Formula, Space group, Theory, Result, experiment
Ba2Cu3O6, Pmmm, DFT (r2SCAN), E_form -1.58 eV per atom, -
Li2BeS2, Fdd2, r2SCANh, calculated electronic band gap 4.34 eV, -
Cs2RbK(O2)2, C2, DFT (r2SCAN), mean atomic volume 23.5 Å³/atom, -
Mn2Cu3Al, P63/mmc, DFT (r2SCAN), density ρ 6.84 g/cc; cohesive energy of the solid 3.81 eV per atom; total DOS at the Fermi energy 0.19 per eV per atom, -
Sr2MnO3(OH), P21, r2SCAN+U+rVV10, E_form -2.49 eV per atom, -
NiRhF6, R-3, DFT (r2SCAN), E_form -1.94 eV per atom, -
LuCmO3, R3c, DFT (r2SCAN), largest local moment 6.36 μ_B; magnetic polarization J 0.00 T; energy of the lowest non-ferromagnetic order relative to the ferromagnetic state -8 meV per magnetic atom, -
RbTiPS5, C2/m, r2SCAN+rVV10, mean atomic volume 25.5 Å³/atom, -
Mn2NCl, Pna21, r2SCAN+rVV10, E_form -0.84 eV per atom, -
MnFe3Ge2, P-62m, DFT (r2SCAN), mean atomic volume 12.8 Å³/atom, -
Os2SbAsTe2, P21, DFT (r2SCAN), modulus of rigidity 92 GPa; modulus of elasticity 225 GPa, -
Rb2AgTaS4, Fddd, r2SCAN+rVV10, bulk modulus 20 GPa, -
Tl3MnFeSe4, P1, DFT (r2SCAN), largest local moment 3.90 μ_B; magnetic polarization J 0.00 T; energy of the lowest non-ferromagnetic order relative to the ferromagnetic state -339 meV per magnetic atom, -
TlLuSe2, P63/mmc, vdW-DF-cx, net spin moment 0.00 μ_B/atom, -
NiV2O6, P-31m, DFT-PBE, mean atomic volume 9.8 Å³/atom, NiV2O6 (P-1): volume = 10.88 Å³/atom (diffraction)
AlOCl, Pca21, r2SCAN+rVV10, net spin moment 0.00 μ_B/atom, -